Calculated properties

formula; symmetry; measured; functional; computed electronic band gap [eV]
tetragonal CsRbCl₂; P4/mmm; -; DD-r2SCANH with spin-orbit coupling; 8.60
tetragonal SrTiN₂; P4/nmm; band gap = 1.63 eV (polycrystal, optical absorption edge); GW (G0W0 from r2SCAN); 2.06
orthorhombic ThNi₂P₂; Pnma; -; r²SCAN; 0.00
monoclinic Lu₂NbO₅F; P2/c; -; HSE; 5.05
orthorhombic TlTaS₃; Pna2₁; TlTaS3 (chain structure of edge-sharing double octahedra, Pnma): band gap = 0.78 eV (powder, optical measurement); HSE; 1.86
hexagonal Pu₃Rh₉Pb₂B₄; P6/mmm; -; GGA-PBE; 0.00
orthorhombic iron(III) oxide bromide; Pmmn; -; r2SCAN+U+rVV10; 1.63
tetragonal LuRu₂B₂; I4/mmm; -; r²SCAN; 0.00